Calculated properties

Stillinger-Weber (force field) run on Cd4HgS4Te (Cm, no. 8) finished: volume = 26.5 Å³/atom
HSE06@PBE run on BiHf2KO6 (Amm2, no. 38) finished: calculated band gap = 5.18 eV
GGA-PBEsol run on As2Sc3Te (P-3m1, no. 164) finished: calculated band gap = 0.00 eV
HISS run on CoCu2In2PtZr2 (P-4m2, no. 115), cell parameters taken from Zr2CoPtCu2Al2 finished: calculated band gap = 0.00 eV
LDA run on C10H10Cl2ZnN6O2 (P-1) finished: mean electron mass = 4.77 m_e
PET-OMat-S (machine-learned potential) run on Cd3MgSeTe3 (P3m1, no. 156), ε_biax = -3.6% in the (0001) plane finished: volume = 32.7 Å³/atom
HSE06 run on Ni2CuAl (P4/mmm) finished: volume = 11.3 Å³/atom
GGA-PBEsol run on CrPd2Rh (P4/mmm, no. 123) finished: calculated band gap = 0.00 eV
PET-OMat-S (machine-learned potential) run on AsAuC2Zr4 (P-6m2, no. 187) finished: energy of formation = -0.88 eV/atom
r²SCAN run on Mn4Pt5 (I4/mmm) finished: volume = 15.1 Å³/atom
r²SCAN run on Al4ZrGeS10 (Amm2), -1% biaxial strain in the (100) plane finished: lattice constant a = 11.80 Å, lattice constant b = 4.727 Å, lattice constant c = 11.72 Å, density = 3.007 g/cm³, mean distance to the nearest neighbour = 2.362 Å, shortest distance from Ge to its first shell of neighbours = 2.262 Å
MS2 run on V3Al (Pm-3n), +0.5% biaxial strain in the (001) plane finished: density of states within about 0.2 eV of the Fermi level = 1.719 states/eV per atom
HSE06 run on Rb2AgF5 (P4/mmm), -1% uniaxial strain along [100] (remark: doubtful) finished: calculated smallest direct gap = 0.450 eV
GGA-PBEsol run on AsAu2Cs2PRb2 (Pm, no. 6), cell parameters taken from Cs2Rb2Ag2PAs finished: hole mass (harmonic mean over directions) = 1.221 m_e
GGA-PBEsol run on Pt2V (I4_1/amd, no. 141) finished: density of states within about 0.4 eV of the Fermi level = 1.015 states/eV per atom
HISS run on C8H10N2 (P2_1/c, no. 14) finished: calculated band gap = 8.41 eV
GGA-PBEsol run on Mg7MnO8 (P4/mmm) finished: net moment = 0.31 μB/atom
HSE12 run on Br2CrI (C2, no. 5), ferromagnetic (100) planes stacked antiferromagnetically finished: calculated band gap = 2.63 eV
r²SCAN run on Ta4IrAu3Al4 (Amm2), at 10 GPa finished: volume = 15.5 Å³/atom
r²SCAN run on MnRu3 (Pmmn, no. 59), ε_biax = -2.4% in the (001) plane finished: density of states within about 0.2 eV of the Fermi level = 0.847 states/eV per atom, energy relative to the unstrained cell = 32.62 meV/atom, mean in-plane stress, positive in tension = -17.59 GPa
SevenNet-0 (machine-learned potential) run on Ga2MgO6Sn (R3, no. 146) (remark: without LO-TO splitting) finished: top optical phonon = 625 cm-1
GGA-PBEsol run on CuNaTe3Zr (Cmcm, no. 63) finished: volume = 25.8 Å³/atom
PET-MAD-S 1.6 (machine-learned potential) run on Ag2F6Pt (P-3m1, no. 164) (remark: doubtful: the cell is unstable against strain in DFT) finished: elastic constant C44 = 5.55 GPa, Poisson's ratio (Hill average) = 0.405, longitudinal speed of sound in a polycrystal = 3.192 km/s, transverse speed of sound in a polycrystal = 1.274 km/s, elastic Debye temperature = 183.4 K
MACE-MPA-0 (machine-learned potential) run on CdSnZn2O4 (P2/m) finished: volume = 12.6 Å³/atom
r²SCAN+D3(BJ) run on Hf3SSeTe4 (P3m1, no. 156), at p = 2 GPa finished: volume = 26.7 Å³/atom
GGA-PBEsol run on chalcopyrite AlCuTe2, -2.25% axial strain along [001] at fixed cross-section finished: mean electron mass = 0.17 m_e
r²SCAN+D3(BJ) run on C2H8NO2P (P2_1/c, no. 14) finished: hole mass (harmonic mean over directions) = 2.004 m_e
HSE06 run on MgMoO4 (I4_1/a, no. 88) finished: calculated band gap = 3.87 eV; vs lab value: MgMoO4 (C2/m): band gap 4.97 eV (single crystal, optical absorption edge)
GGA-PBEsol run on Al3O14Si2Sr3V (P321, no. 150) (remark: without LO-TO splitting) finished: top optical phonon = 981 cm-1
DD-RSH-CAM run on ordered AlP0.6As0.4 (C2, no. 5) finished: calculated smallest direct gap = 2.663 eV
r²SCAN+D4 run on C7H8S (P2_1, no. 4), ε_biax = +3.6% in the (010) plane finished: calculated band gap = 3.81 eV
SevenNet-l3i5 (machine-learned potential) run on BaC5LaTi2 (P4/mmm, no. 123) finished: lowest optical phonon at the zone centre (negative if imaginary) = 72.56 cm⁻¹